Computed values

## rutile CoF<sub>2</sub>
PBE results
c<sub>33</sub>: 181 GPa
c<sub>44</sub>: 33.0 GPa
c<sub>66</sub>: 77.1 GPa

## rhombohedral Sb (R-3m)
r2SCAN0 results
c<sub>33</sub>: 26.6 GPa
c<sub>44</sub>: 32.3 GPa
c<sub>66</sub>: 35.4 GPa
experiment: C33 = 42.7 GPa (trigonal, single crystal, 298 K, adiabatic), C44 = 39.5 GPa (α-As type), C66 = 34.2 GPa (single crystal, ultrasonic pulse echo)

## CeRhAs (Pnma)
vdW-DF-cx results
c<sub>33</sub>: 226 GPa
c<sub>44</sub>: 41.7 GPa
c<sub>66</sub>: 45.6 GPa

## TbB<sub>4</sub> (P4/mbm)
optB88-vdW results
c<sub>33</sub>: 432 GPa
c<sub>44</sub>: 113 GPa
c<sub>66</sub>: 133 GPa

## delta-MoN (P63mc)
rev-vdW-DF2 results
c<sub>33</sub>: 750 GPa
c<sub>44</sub>: 266 GPa
c<sub>66</sub>: 178 GPa

## monticellite (CaMgSiO<sub>4</sub>)
HSE06 results
c<sub>33</sub>: 228 GPa
c<sub>44</sub>: 61.8 GPa
c<sub>66</sub>: 52.4 GPa

## CuH (P63mc)
vdW-DF-cx results
c<sub>33</sub>: 163 GPa
c<sub>44</sub>: 34.7 GPa
c<sub>66</sub>: 32.3 GPa

## rock-salt KCl (Fm-3m)
PBEsol results
c<sub>33</sub>: 43.3 GPa
c<sub>44</sub>: 6.5 GPa
c<sub>66</sub>: 6.5 GPa
experiment: C44 = 6.2 GPa (rock-salt, single crystal, 293 K)

## cubic Y2O3 (Ia-3)
r2SCAN+D4 results
c<sub>33</sub>: 224 GPa
c<sub>44</sub>: 75.2 GPa
c<sub>66</sub>: 75.2 GPa
experiment: C44 = 67 GPa (cubic, single crystal, 298 K)

## eitelite Na<sub>2</sub>Mg(CO<sub>3</sub>)<sub>2</sub>
HSE06 results
c<sub>33</sub>: 98.2 GPa
c<sub>44</sub>: 21.7 GPa
c<sub>66</sub>: 65.3 GPa

## AlB2-type HfB<sub>2</sub>
rVV10 results
c<sub>33</sub>: 437 GPa
c<sub>44</sub>: 256 GPa
c<sub>66</sub>: 259 GPa

## scheelite-type BaWO<sub>4</sub> (I4<sub>1</sub>/a)
r2SCAN+D3 results
c<sub>33</sub>: 87.4 GPa
c<sub>44</sub>: 29.4 GPa
c<sub>66</sub>: 38.3 GPa

## GaSb
revPBE+D3 results
c<sub>33</sub>: 81.0 GPa
c<sub>44</sub>: 40.6 GPa
c<sub>66</sub>: 40.6 GPa
experiment: C44 = 43.16 GPa (298 K, ultrasonic wave velocities)

## BaV<sub>2</sub>O<sub>6</sub>·H<sub>2</sub>O (P2<sub>1</sub>2<sub>1</sub>2<sub>1</sub>)
PBE+U results
c<sub>33</sub>: 21.6 GPa
c<sub>44</sub>: 10.1 GPa
c<sub>66</sub>: 22.3 GPa

## rock-salt YSb (Fm-3m)
PBE+D3 results
c<sub>33</sub>: 167 GPa
c<sub>44</sub>: 23.1 GPa
c<sub>66</sub>: 23.1 GPa

## rock-salt RbF (Fm-3m)
HSEsol results
c<sub>33</sub>: 63.0 GPa
c<sub>44</sub>: 10.7 GPa
c<sub>66</sub>: 10.7 GPa
experiment: C44 = 9.65 GPa

## Mo2N (I41/amd)
PBE0 results
c<sub>33</sub>: 420 GPa
c<sub>44</sub>: 72.6 GPa
c<sub>66</sub>: 178 GPa

## rhombohedral BiFeO<sub>3</sub>
vdW-DF2 results
c<sub>33</sub>: 112 GPa
c<sub>44</sub>: 21.6 GPa
c<sub>66</sub>: 40.2 GPa
experiment: C44 = 40 GPa (by acoustic pump-probe spectroscopy, on a single crystal)

## half-Heusler HfCoSb
vdW-DF-cx results
c<sub>33</sub>: 299 GPa
c<sub>44</sub>: 77.6 GPa
c<sub>66</sub>: 77.6 GPa

## α-Y
revPBE results
c<sub>33</sub>: 77.7 GPa
c<sub>44</sub>: 24.5 GPa
c<sub>66</sub>: 25.2 GPa
experiment: C33 = 76.9 GPa (hexagonal, single crystal, 298 K, adiabatic), C44 = 24 GPa, C66 = 24.7 GPa (hexagonal, single crystal, 298 K)

## chalcopyrite CdSnAs<sub>2</sub>
r2SCAN results
c<sub>33</sub>: 75.5 GPa
c<sub>44</sub>: 35.2 GPa
c<sub>66</sub>: 34.1 GPa

## karrooite (MgTi2O5) (Cmcm)
r2SCAN+D3 results
c<sub>33</sub>: 275 GPa
c<sub>44</sub>: 84.6 GPa
c<sub>66</sub>: 54.9 GPa

## Cu6Sn5 (C2/c)
BEEF-vdW results
c<sub>33</sub>: 112 GPa
c<sub>44</sub>: 26.4 GPa
c<sub>66</sub>: 31.5 GPa

## cubic SrF<sub>2</sub>
r2SCAN results
c<sub>33</sub>: 129 GPa
c<sub>44</sub>: 33.9 GPa
c<sub>66</sub>: 33.9 GPa
experiment: C44 = 31.9 GPa (298 K, ultrasonic pulse superposition)

## Mn3Al2Si3O12 (Ia-3d)
LDA results
c<sub>33</sub>: 307 GPa
c<sub>44</sub>: 84.7 GPa
c<sub>66</sub>: 84.7 GPa
experiment: C44 = 95.2 GPa (spessartite, garnet, single crystal, 298 K, 95 mol% spessartite)

## matlockite-type SrClF
LAK results
c<sub>33</sub>: 84.3 GPa
c<sub>44</sub>: 31.2 GPa
c<sub>66</sub>: 32.7 GPa
experiment: C33 = 76.8 GPa (ultrasonic and Brillouin scattering), C44 = 28.7 GPa (ultrasonic and Brillouin scattering), C66 = 31.5 GPa (ultrasonic and Brillouin scattering)

## scheelite-type PbWO<sub>4</sub>
PBEsol results
c<sub>33</sub>: 95.4 GPa
c<sub>44</sub>: 23.6 GPa
c<sub>66</sub>: 40.6 GPa

## L10 TiAl
RPBE results
c<sub>33</sub>: 164 GPa
c<sub>44</sub>: 107 GPa
c<sub>66</sub>: 41.7 GPa

## rocksalt ZrN
r2SCAN+D3 results
c<sub>33</sub>: 577 GPa
c<sub>44</sub>: 126 GPa
c<sub>66</sub>: 126 GPa
experiment: C44 = 138 GPa (295 K, neutron scattering)

## hcp Cd (P63/mmc)
r2SCAN+rVV10 results
c<sub>33</sub>: 47.5 GPa
c<sub>44</sub>: 19.4 GPa
c<sub>66</sub>: 42.8 GPa
experiment: C33 = 51.4 GPa (single crystal, 298 K), C44 = 18.5 GPa (hexagonal, single crystal, 293 K, isothermal), C66 = 38 GPa (single crystal)

## Ti<sub>2</sub>AlC MAX phase
rev-vdW-DF2 results
c<sub>33</sub>: 277 GPa
c<sub>44</sub>: 112 GPa
c<sub>66</sub>: 122 GPa

## A15 Nb<sub>3</sub>Sn
BEEF-vdW results
c<sub>33</sub>: 219 GPa
c<sub>44</sub>: 26.7 GPa
c<sub>66</sub>: 26.7 GPa
experiment: C44 = 39.6 GPa (single crystal, 300 K, 24.5 at.% Sn, ultrasonic)